Computed values

DD-RSH-CAM gives CsBeBr$_3$ (C2/m) a theoretical largest eigenvalue gap in the neighborhood of the Fermi level of 7.855 eV and a theoretical HOMO-LUMO energy gap ΔE$_{HL}$ of 7.855 eV.
rVV10 predicts that a two-dimensional (2D) nanosheet of Pt$_3$NiO$_8$ (R$\bar{3}$m) (number of layers: 2) has a VBM depth below vacuum of 7.38 eV.
HSE06+D3(BJ) predicts that HfZrV$_2$Se$_8$ (C2/m) has a net magnetization of 0.20 Bohr magnetons per atom.
PBEsol gives the neutral point defect $\mathrm{Ca_{Ba}}$ in BaCaAu$_2$ (Fm$\bar{3}$m) (32-atom supercell, referenced to the pure elements) a formation energy E$_f$ of -0.33 eV.
WC gives the neutral point defect $\mathrm{Ag_{Cu}}$ (14-fold site) in Ag$_2$Cu$_3$Al$_8$ (Cmmm) (26-atom supercell, referenced to the pure elements) (remark: doubtful: it includes the strain energy of another functional's geometry) a formation energy E$_f$ of 0.63 eV.
LDA predicts that the point defect $\mathrm{Si_{Se}}$ in 1T-SnSe$_2$ (1/18 substitution) has a ΔE$_{sub}$ of 1.49 eV.
When BaSiF6 (R-3m) is measured, the volume is 13.08 Å³/atom (diffraction). PET-MAD-S 1.6 (machine-learned potential) gives BaSiF6 (Fm-3m) a mean atomic volume of 19.7 Å3/atom.
HSEsol gives the Pb$_3$Sn$_2$Se$_2$Te$_3$(11$\bar{2}$0) surface (R3m) (thickness t = 4.4 Å) a theoretical electronic band gap of 1.69 eV.